PET-OMat-S (machine-learned potential) predicts that Lu3NTe3 (P-62m) has a bulk modulus of 44 GPa.
DFT-PBE predicts that NiPt (I41/amd) has a Drude ħω_p (c-axis component) of 4.664 eV, a direction-averaged resistivity scaling figure of merit (ρ_0λ) of 7.398 10⁻¹⁶ Ω m², an in-plane ρλ product of 6.768 10⁻¹⁶ Ω m² and a ρ_0 × λ (∥ c) of 9.088 10⁻¹⁶ Ω m².
PBE0 predicts that NaLaHf2O6 (P4/mmm) (at 12 GPa) has a calculated smallest direct gap of 6.123 eV.
rev-vdW-DF2 gives NbMoSSe3 (P3m1) a V/N of 20.6 Å3/atom.
DFT-PBEsol predicts that PbGeAs2 (R3m) has a V/N of 27.6 Å3/atom.
PBEsol+D3 gives Ga6Al2SbAs7 (P3m1) a calculated E_gap of 0.00 eV.
rSCAN predicts that cadmium carbonate (Pnma) (remark: doubtful) has a directional harmonic mean hole mass ⟨1/m_h*⟩⁻¹ of 2.181 mₑ.
DFT-PBEsol gives InSn (P63/mmc) (-0.5% biaxial strain in the (11-20) plane) (remark: without LO-TO splitting) a top zone-centre optical mode of 127 1/cm.
DFT-PBEsol gives Cu2OSe (P-4m2) a density of states within about 0.2 eV of the Fermi energy of 0.438 states/eV per atom and a Fermi-surface average of v_F of 4.736 10⁵ m/s.
revPBE gives skutterudite-type nickel triphosphide a ΔE_f of -0.28 eV/atom. Measurements on it find a formation enthalpy of -48 kcal/mol (298 K).
DFT (r2SCAN) predicts that Ba2LaRuO6 (R-3) (remark: not the ground state) has a maximum spin magnetic moment on a single atom of 1.631 μB. Experiment gives Ba2LaRuO6 (P-1) an ordered moment of 1.96 μB (powder, for Ru, neutron diffraction).
DFT-PBEsol gives CaTiMoO6 (P312) (+2% uniaxial strain along [0001]) an E_strained − E_unstrained of 1.219 meV atom⁻¹ and a stress along the uniaxial loading direction (positive for tension) of 1.837 GPa.
PBE+D3(BJ) gives AlBNP (P-6m2) (-1% biaxial strain in the (0001) plane) (remark: doubtful: the gap is so narrow that the bands may be crossed or inverted) a calculated smallest direct gap of 0.443 eV.
PW91 gives ZrW2 (Fd-3m) a density of states within about 0.2 eV of the Fermi energy of 0.475 states/eV per atom.
vdW-DF-cx gives SrCaSn2O6 (P4/mmm) an electron effective mass m* of 0.17 mₑ.
DFT-PBEsol predicts that magnesium silicon arsenide (R-3m) has a density of states within about 0.2 eV of the Fermi energy of 0.410 states/eV per atom and a Fermi-surface average of v_F of 6.480 10⁵ m/s.